Computed values

## elemental tantalum (I-43m, No. 217)
r²SCAN results
mean atomic volume: 18 Å³ per atom
experiment: Ta (P-421m): volume 18.34 Å³/atom (diffraction)

## Ba4Se3 (R-3m, No. 166)
r2SCAN+rVV10 results
mean atomic volume: 41 Å³ per atom

## La3CBi (Cmmm, No. 65)
r²SCAN results
mean atomic volume: 29 Å³ per atom

## Li4Ca2MgSi2N6 (C2/m)
HSEsol results
mean atomic volume: 10 Å³ per atom